Calculated properties

We ran DFT-PBEsol on A15 IrNb₃ and found that its electron-phonon resistivity at 300 K is 39.4 uOhm cm. We ran DFT-r2SCAN on rock-salt LaP (Fm-3m) and found that its volume is 27.9 Å³/atom. Measurements on it find a volume of 27.34 Å³/atom (diffraction). When cubic Al₂Sr (Fd3̄m, cubic) (on the lattice of SrRh2) is calculated with DFT-r2SCAN, the electron-phonon resistivity at 300 K is 11.9 uOhm cm. We ran optB88-vdW on hexagonal AlCu (P6̄m2, hexagonal) (remark: without LO-TO splitting) and found that its top zone-centre optical mode is 284 cm^-1. When trigonal Zn₂CaP₂ (P3̄m1, trigonal) (-3% uniaxial strain along [0001]) is calculated with HSE06@PBE, the calculated bandgap is 1.33 eV. When orthorhombic TiW₂Ta (Pmmm, orthorhombic) is calculated with EAM (force field) (remark: without LO-TO splitting), the top zone-centre optical mode is 282 cm^-1. When merenskyite (palladium ditelluride) (-0.8% biaxial strain in the (0001) plane) is calculated with DFT-PBEsol, the volume is 23.7 Å³/atom. When unstrained PdTe2 (P-3m1) is measured, the volume is 23.90 Å³/atom (113 K, diffraction). We ran DFT-PBE on NbSiAs (P4/nmm) (at 6 GPa) and found that its volume is 15.7 Å³/atom. Measurements on NbSiAs (P4/nmm) at ambient pressure find a volume of 16.04 Å³/atom (diffraction). We ran MS2 on cubic lithium antimonide (+1.6% biaxial strain in the (001) plane) and found that its direction-averaged hole mass mh (harmonic mean) is 0.321 m₀, its E_strain is 1.173 meV atom⁻¹ and its average in-plane normal stress (+ tensile, − compressive) is 0.678 GPa. We ran DFT-r2SCAN on B1 calcium telluride and found that its volume is 32.6 Å³/atom. Experimentally, it has a volume of 31.93 Å³/atom (diffraction). When CuAu-ordered Ga₀.₅Al₀.₅N (+0.8% biaxial strain in the (001) plane) is calculated with DFT (LDA), the volume is 10.8 Å³/atom. When alpha-magnesium antimonide (at 1 GPa) is calculated with PET-MAD-S 1.6 (machine-learned potential), the volume is 25.5 Å³/atom. In experiments on Mg3Sb2 (P-3m1) at ambient pressure, the volume is 26.18 Å³/atom (diffraction). When wurtzite cadmium sulfide (P6₃mc, hexagonal) is calculated with DFT-HSE06, the calculated direct band gap is 1.998 eV. When it is measured, the band gap is 2.4 eV (295 K). When B1 sodium bromide (+1% uniaxial strain along [001]) is calculated with WC, the volume is 26.5 Å³/atom. When unstrained NaBr (Fm-3m) is measured, the volume is 26.64 Å³/atom (diffraction). When trigonal MgGeN₂ (magnesium germanium nitride) (P3m1, trigonal) (+1.5% biaxial strain in the (0001) plane) is calculated with DFT-HSE06, the calculated direct band gap is 1.237 eV. Experiment gives MgGeN2 (Pna21) a band gap of 4.28 eV (film, optical transmittance). When tetragonal AlB₂N₂P (I4̄m2, tetragonal) is calculated with SevenNet-0 (machine-learned potential) (remark: doubtful: it relaxed to a cell whose proportions differ from the given one's by over 8%), the C44 is 89.75 GPa, the VRH Poisson's ratio is 0.312, the empirical Vickers hardness estimate is 12.59 GPa, the longitudinal wave velocity of the polycrystalline aggregate is 9.639 km/s, the transverse sound velocity vt of the polycrystalline aggregate is 5.035 km/s and the Debye temperature from elastic constants is 804.6 K. When reidite (zirconium silicate) (I4₁/a, tetragonal) is calculated with DFT-PBEsol, the Debye temperature from elastic constants is 716.6 K. Measurements on ZrSiO4 (zircon, metamict) find a Debye temperature of 607.5 K (single crystal, 298 K, from elastic constants, metamict (radiation-damaged), another sample, Hill average, ultrasonic pulse). When cubic LiI (lithium iodide) (Pm3̄m, cubic) is calculated with DFT-PBEsol, the total energy with respect to the NaCl-type structure is 273.3 meV atom⁻¹. We ran DFT (LDA) on graphite (carbon) (P6₃/mmc, hexagonal) (at 8 GPa) and found that its calculated bandgap is 0.00 eV. Experiment gives C (graphite, P63/mmc) at ambient pressure a band gap of 0.0 eV (0 K). We ran DFT-r2SCAN on Li2PdGa (F-43m) and found that its volume is 13.8 Å³/atom. When orthorhombic SnSr (Cmcm, orthorhombic) is calculated with DFT-PBEsol (remark: without LO-TO splitting), the top zone-centre optical mode is 151 cm^-1. When cubic Zn₄Li₄As₃P (P4̄3m, cubic) is calculated with PET-OMAD-S (machine-learned potential), the incompressibility is 61 GPa. We ran r2SCAN+D3(BJ) on GeC (R-3m) and found that its average electron effective mass is 0.30 m₀. When orthorhombic PdHfSi (Pnma, orthorhombic) is calculated with DFT-PBEsol (remark: without LO-TO splitting), the top zone-centre optical mode is 369 cm^-1. When HfZrV2N4 (P4/mmm) is calculated with HSEsol, the total magnetic moment per atom is 0.52 Bohr magnetons per atom. We ran PET-OMAD-S (machine-learned potential) on tetragonal Al₂NP (P4̄m2, tetragonal) and found that its C44 is 78.44 GPa, its VRH Poisson's ratio is 0.272, its empirical Vickers hardness estimate is 9.985 GPa, its longitudinal wave velocity of the polycrystalline aggregate is 8.715 km/s, its transverse sound velocity vt of the polycrystalline aggregate is 4.878 km/s and its Debye temperature from elastic constants is 658.7 K. We ran DFT-PBEsol on cubic In₂AgNi (Fm3̄m, cubic) and found that its mean nearest-neighbour distance is 2.813 Å, its lattice parameter along the a axis is 6.497 Å and its ⟨d⟩ from the In site to its 12 NNs is 2.959 Å. We ran GLLB-SC on cubic K₃BrO (Pm3̄m, cubic) and found that its calculated direct band gap is 4.386 eV. We ran DFT-PBEsol on rock-salt TiC (Fm-3m) (-1.5% uniaxial strain along [111]) and found that its electron-phonon resistivity at 300 K is 11.6 uOhm cm. As measured, unstrained TiC (face-centred cubic, Fm-3m) has a resistivity of 68 μΩ cm (298 K). We ran DFT (LDA) on trigonal ZnBeSeTe (P3m1, trigonal) (-0.75% biaxial strain in the (0001) plane) and found that its volume is 21.1 Å³/atom. We ran DFT-r2SCAN on TiNb (Pm-3m) and found that its volume is 17.3 Å³/atom. We ran DFT-HSE06 on cubic PbBa₃F₈ (Pm3̄m, cubic) and found that its calculated bandgap is 6.92 eV.